Calculated properties

## AlN(10-10) surface, t_film = 13.5 Å
DFT (PBEsol) results
electron affinity (EA): 3.0 eV
experiment: AlN (P63mc): electron affinity = 1.9 eV

## CaZn5 in P6/mmm, Al_Zn (6-fold site), dopant: Al, 10%
DFT (PBEsol) results
remark: doubtful
electronic DOS in a window of about ±0.4 eV centered on the Fermi energy: 0.330 states/eV per atom

## ordered CsPbCl1.5IBr0.5 in Pmmm
DFT (LDA) results
CBM effective mass: 0.14 m0

## SnGe in Pmma
MS2 results
electronic DOS in a window of about ±0.4 eV centered on the Fermi energy: 0.093 states/eV per atom

## SrTi2B2O7 in R32
DFT (PBEsol) results
highest spin moment of any atom: 0.872 μB

## ordered MgIn2Sb0.25As0.75 in Cm
WC results
remark: doubtful
electronic DOS in a window of about ±0.4 eV centered on the Fermi energy: 0.289 states/eV per atom

## RbLaF4 in R-3m
PET-MAD-S 1.6+D3(BJ) (machine-learned potential) results
bulk modulus K: 49 GPa

## spinel Zn2SnO4 in Fd-3m
HSE06@PBE results
calculated largest gap near EF: 2.348 eV
calculated highest occupied to lowest unoccupied eigenvalue gap: 2.348 eV

## VF4 in P21/c, sheet, 1 layer
PBE+D3(BJ) results
E_form: -2.7 eV/atom

## ordered BaZr0.5Ti0.5O3 in P4/mmm
MACE-MPA-0 (machine-learned potential) results
V/N: 14 A^3/atom

## alpha2-Ti3Ga, Mn_Ti, 1 in every 18 substituted
DFT (r2SCAN) results
substitution energy: 0.3 eV

## ordered PbS0.5Se0.5(11-20) surface in R-3m, t_film = 4.2 Å
PBE+rVV10L results
calculated lowest direct bandgap: 1.816 eV
experiment: bulk PbS0.5Se0.5 (alloy, Fm-3m): band gap = 0.33 eV (300 K)

## Pt2GeSi in Pmc21
DFT (PBEsol) results
electronic DOS in a window of about ±0.4 eV centered on the Fermi energy: 0.253 states/eV per atom

## TiAgAl2 in P4/mmm, (110) surface, 6.1 Å film
DFT (PBEsol) results
surface formation energy: 1.6 J/m2

## ordered Ge0.5Si0.5O2(010) surface in P2_1/c, t_film = 6.6 Å
DFT (PBEsol) results
valence band maximum below the vacuum level: 8.5 eV

## K2NbBiO6 in Fm-3m, Mo_Nb, 1 in every 4 substituted
DFT (PBE) results
cell length a: 8.279 Å
avg. dopant–NN distance (6 neighbors): 1.930 Å
ΔV_atom/V_atom: 1.115 %